At the r²SCAN level, NaCaTi₂W₂Co₄GeAs₅ (Pm) shows a theoretical bandgap of 0.5 eV. At the r2SCANh level, lanthanum hafnium tantalum oxide (LaHfTaO₆) (P312) shows a theoretical bandgap of 5.8 eV. According to HSE, Cu2InBSe4 (I-4) has a theoretical bandgap of 1.7 eV. According to HSE, tin oxide (Sn₁₆O₃₁) (Fmm2) has a theoretical bandgap of 2.1 eV. At the DD-r2SCANH with spin-orbit coupling level, 3R-WSe₂ shows a theoretical bandgap of 1.4 eV. Experimentally, WSe2 (2H) has a band gap of 1.2 eV (indirect, bulk). According to HSE, Tl₂AgGa₃Al₄S₁₂ (P1) has a theoretical bandgap of 2.9 eV. At the r²SCAN level, NiZnAl4 (P4/mmm) (no spin) shows a theoretical bandgap of 0.0 eV. According to HSE, Al8C5S2 (P-3m1) has a theoretical bandgap of 2.1 eV. According to r²SCAN, LiLu₂AgMg₈S₁₂ (P2/m) has a theoretical bandgap of 2.6 eV. At the HSE level, Sr3La4O9 (Cc) shows a theoretical bandgap of 5.3 eV. At the HSE level, C-type Y₂O₃ shows a theoretical bandgap of 5.7 eV. As measured, it has a band gap of 5.6 eV (approximate value). At the HSE level, Tl2PdAs2Se5 (C2/c) shows a theoretical bandgap of 0.9 eV. At the HSE level, indium hafnium oxide (In₂HfO₅) (Pnma) shows a theoretical bandgap of 3.1 eV. At the HSE06+D3 level, (SF₃)(BF₄) (Pnma) shows a theoretical bandgap of 6.8 eV. At the r²SCAN level, SmNi₂B₂C (I4/mmm) (remark: 4f levels left out) shows a theoretical bandgap of 0.0 eV. According to HSE, SiTe₂ (I-42d) has a theoretical bandgap of 1.8 eV. At the HSE level, potassium vanadium oxide (KVO₃) (C2/c) shows a theoretical bandgap of 4.8 eV. Experimentally, KVO3 (Pbcm) has a band gap of 3.1 eV (powder, 295 K, diffuse reflectance). At the HSE level, GeNb₂Te₄ (P-1) shows a theoretical bandgap of 0.2 eV. According to r²SCAN, SnGeTe₂ (R3m) has a theoretical bandgap of 0.4 eV. According to r²SCAN, titanium beryllium silicide (Ti₂Be₃Si) (P6₃/mmc) has a theoretical bandgap of 0.0 eV. According to r²SCAN, calcium silver sulfide (CaAg₂S₂) (P-3m1) has a theoretical bandgap of 1.3 eV. At the HSEsol level, tin oxide (Sn₂O₃) (R-3) shows a theoretical bandgap of 3.4 eV. At the r²SCAN level, NaLiB₂C₂ (P6₃/mmc) shows a theoretical bandgap of 1.1 eV. At the HSE level, cesium cadmium antimonide (Cs₂Cd₅Sb₄) (Cmcm) (remark: without spin-orbit coupling) shows a theoretical bandgap of 0.3 eV.